First-principles data

formula  space group  theory  lattice parameter a [Å]  c [Å]  measured
hcp Hf  P63/mmc  LAK  3.250  5.125  a = 3.19 Å (experimental value quoted from Kittel and Donohue)
beta-gallium(II) sulfide  -  BEEF-vdW  3.658  16.465  a = 3.59 Å